Calculated properties

SnGeS3 (space group P21/c); r2SCAN+rVV10; V/N: 24.5 A^3/atom [observed: volume = 24.47 Å³/atom (diffraction)]
monoclinic Gd2 O7 Si2 (space group P21/c, #14); r2SCAN; V/N: 13.3 A^3/atom [observed: Gd2 O7 Si2 (P-1): volume = 12.29 Å³/atom (diffraction)]
tetragonal Ba4 Nb3 O10 (space group I4/mmm, #139); r2SCAN; V/N: 14.8 A^3/atom
orthorhombic Ba1 Bi1 I1 O2 (space group Cmcm, #63); r2SCAN; V/N: 25.6 A^3/atom [observed: volume = 24.69 Å³/atom (diffraction)]
monoclinic Cr1 F1 O4 Y1 (space group C2/m, #12); r2SCAN; V/N: 14.9 A^3/atom
rhombohedral ordered ScSe0.2S0.8 (space group R-3m, #166); r2SCAN; V/N: 18.2 A^3/atom
tetragonal Ag2 O8 Sr5 (space group I4/mmm, #139); r2SCAN; V/N: 15.0 A^3/atom
triclinic Cu4 Mo5 O17 (space group P-1, #2); r2SCAN; V/N: 12.0 A^3/atom [observed: volume = 12.15 Å³/atom (diffraction)]
cubic Hg2 O7 Sb2 (space group Fd-3m, #227); r2SCAN; V/N: 12.8 A^3/atom
monoclinic O5 Sb1 Ta1 (space group C2/c, #15); r2SCAN; V/N: 12.2 A^3/atom
monoclinic F1 O2 V1 (space group Cc, #9); r2SCAN; V/N: 12.2 A^3/atom
rock salt PbS; r2SCAN+rVV10; V/N: 26.2 A^3/atom [observed: volume = 25.98 Å³/atom (200 K, diffraction)]
YInF6 (space group Fm-3m); r2SCAN; V/N: 19.1 A^3/atom
tetragonal Ni1 O6 Sc1 Te1 (space group P42nm, #102); r2SCAN+U; V/N: 11.1 A^3/atom
orthorhombic Au1 Ge1 S3 Y1 (space group Pnma, #62); r2SCAN; V/N: 22.5 A^3/atom
rhombohedral C4 Ca1 O12 Zn3 (space group R32, #155); r2SCAN; V/N: 10.2 A^3/atom
alpha-Ti2Se; r2SCAN; V/N: 16.2 A^3/atom [observed: volume = 16.46 Å³/atom (diffraction)]
tetragonal Ca1 Cr1 F4 (space group I4/mcm, #140); r2SCAN+U; V/N: 13.0 A^3/atom
Sr(NH2)2 (space group I41/amd); r2SCAN; V/N: 11.8 A^3/atom [observed: volume = 11.58 Å³/atom (diffraction)]
Ti3NbO8 (space group C2/m); r2SCAN+U; V/N: 10.9 A^3/atom
PdVF6 (space group P-1); r2SCAN+U; V/N: 12.9 A^3/atom
tetragonal Al1 O4 Sr2 (space group I4/mmm, #139); r2SCAN; V/N: 12.9 A^3/atom
CeTi2O6 (space group C2/c); r2SCAN; V/N: 11.8 A^3/atom [observed: volume = 12.28 Å³/atom (diffraction)]
Fe2F5·2H2O (space group C2/c); r2SCAN+U; V/N: 10.4 A^3/atom [observed: Fe2H4O2F5 (Imma): volume = 10.37 Å³/atom (diffraction)]